Formula & Symmetry & System & Functional & Remark & Result & experimental value \\
\hline
monoclinic BaBi$_{2}$ & C2/m & - & BEEF-vdW & - & ΔH$_{f}$ -0.60 eV per atom & - \\
orthorhombic LaLuP$_{2}$ & Imma & - & PBEsol & - & V/N 23.5 Å3/atom & - \\
tetragonal YZrN$_{2}$ & P4/mmm & - & PET-OMat-S (machine-learned potential) & - & ΔH$_{f}$ -1.78 eV per atom & - \\
rhombohedral K$_{2}$CdSnI$_{6}$ & R3 & +1% biaxial strain in the (0001) plane & GLLB-SC & - & m$_{h}$* (harmonic average over directions) 0.813 m0 & - \\
tetragonal Cs$_{2}$WOBr$_{5}$ & I4mm & - & r2SCAN+rVV10 & doubtful: a missing or small moment may come from starting with too little spin, or none & N(E) within ~0.2 eV of E$_{F}$ 0.463 states/eV per atom & - \\
triclinic C$_{18}$H$_{12}$N$_{2}$Se$_{2}$ & P-1 & - & r2SCAN+D3(BJ) & doubtful: it relaxed to a cell whose proportions differ from the given one's by over 8%; without LO-TO splitting & ω$_{max}$(Γ) 3318 cm-1 & - \\
monoclinic Y$_{4}$AsSb$_{2}$Se & P2/m & - & r2SCAN & - & bulk modulus K 72 GPa & - \\
tetragonal Li$_{2}$MgSiS$_{4}$ & I-4 & - & HSE06 & doubtful & m$_{h}$* (harmonic average over directions) 1.321 m0 & - \\
triclinic C$_{6}$H$_{14}$P$_{4}$O$_{4}$Te$_{2}$ & P-1 & +2.4% biaxial strain in the (001) plane & PET-MAD-S 1.6+D3(BJ) (machine-learned potential) & - & V/N 14.1 Å3/atom & - \\
orthorhombic SiS2 & Ibam & - & rev-vdW-DF2 & doubtful: it relaxed to a cell whose proportions differ from the given one's by over 8% & V/N 24.1 Å3/atom & volume 24.65 Å³/atom (diffraction) \\
rhombohedral UO$_{2}$H$_{2}$ & R-3m & - & SevenNet-l3i5+D3(BJ) (machine-learned potential) & - & ΔH$_{f}$ -1.29 eV per atom & - \\
tetragonal ZrIr & P4/mmm & - & PBEsol & - & C13 187.9 GPa; C33 309.3 GPa; C44 54.85 GPa; Poisson's ratio (Voigt–Reuss–Hill average) 0.390; longitudinal acoustic velocity (polycrystalline average) 4.503 km/s; transverse elastic wave velocity in the polycrystal 1.913 km/s & - \\
trigonal Cs$_{2}$YScSe$_{4}$ & P-3m1 & on the lattice of Cs2YScS4 & LDA & - & calculated VBM–CBM gap 1.24 eV & - \\
cubic LaSm$_{3}$N$_{4}$ & Pm-3m & - & r2SCAN & - & net magnetization 1.88 μB per atom & - \\
CrIr$_{6}$Ti & P-6m2 & - & PBEsol & without LO-TO splitting & ω$_{max}$(Γ) 275 cm-1 & - \\
InB2Al2P5 & C2221 & - & SevenNet-0 (machine-learned potential) & - & θ$_{D}$^el 419.7 K & - \\
tetragonal TaVSi$_{2}$As$_{2}$ & P4mm & +2.4% biaxial strain in the (110) plane & r2SCAN-L & - & N(E) within ~0.2 eV of E$_{F}$ 0.270 states/eV per atom & - \\
hexagonal HfCr$_{2}$AlC$_{2}$ & P6$_{3}$/mmc & - & PET-OMat-S (machine-learned potential) & - & bulk modulus K 153 GPa & - \\
orthorhombic BiSbO$_{2}$Se & Cmmm & -0.75% biaxial strain in the (001) plane & MS1 & - & V/N 17.7 Å3/atom & - \\
Co7Pd & Imm2 & - & EAM (force field) & without LO-TO splitting & ω$_{max}$(Γ) 311 cm-1 & - \\
orthorhombic Pd$_{5}$Bi & Cmme & +1.5% uniaxial strain along [100] & HSE06 & - & N(E) within ~0.4 eV of E$_{F}$ 0.407 states/eV per atom; energy relative to the unstrained structure 1.096 meV per atom; uniaxial tensile stress (negative in compression) 1.422 GPa & - \\
tetragonal Zr$_{4}$WMn$_{5}$ & P4/mmm & on the lattice of Ti4WMn5 & rev-vdW-DF2 & - & calculated VBM–CBM gap 0.00 eV & - \\
monoclinic Tl$_{2}$GeBr$_{3}$Cl$_{2}$I & Cm & - & DD-r2SCANH & - & calculated smallest direct gap 1.980 eV & - \\
Ba2TiSnO6 & P4/mmm & +3.6% shear strain between [001] and [110] & PBEsol & - & average electron effective mass 0.39 m0 & - \\
cubic EuRh$_{2}$ & Fd-3m & -3.6% biaxial strain in the (001) plane, other dimensions held & PBEsol & - & N(E) within ~0.2 eV of E$_{F}$ 2.365 states/eV per atom; near-E$_{F}$ spin polarization 76.32 %; maximum site-projected spin moment 6.590 μ_B; energy relative to the unstrained structure 51.86 meV per atom; avg. in-plane stress (+ = tension) -14.51 GPa & - \\
orthorhombic MoFeIr$_{2}$ & Pmmm & on the lattice of CrFeIr2 & LDA & - & N(E) within ~0.2 eV of E$_{F}$ 0.863 states/eV per atom; average v$_{F}$ 3.677 10⁵ m/s; near-E$_{F}$ spin polarization -1.89 %; maximum site-projected spin moment 2.105 μ_B & - \\
trigonal LaLuSc$_{2}$Se$_{6}$ & P3m1 & -4.5% uniaxial strain along [1-100] & PBEsol & - & strain averaged over the two transverse directions 3.099 % & - \\
CdGeBi2 & I-42d & - & HSE06 & doubtful: it includes the strain energy of another functional's geometry & ΔH$_{f}$ 0.13 eV per atom & - \\
monoclinic LiZnIn & C2/m & - & PBEsol & - & Li-site bond length averaged over the 16 nearest neighbours 3.225 Å & - \\
4H-carborundum & - & - & LDA & - & V/N 10.2 Å3/atom & SiC (R3m): volume 10.33 Å³/atom (diffraction) \\
hexagonal Ti$_{7}$NbS$_{8}$ & P-6m2 & - & PET-MAD-S 1.6 (machine-learned potential) & without LO-TO splitting & ω$_{max}$(Γ) 372 cm-1 & - \\
rhombohedral YInSTe & R-3m & - & r2SCAN+rVV10 & - & N(E) within ~0.2 eV of E$_{F}$ 0.095 states/eV per atom & - \\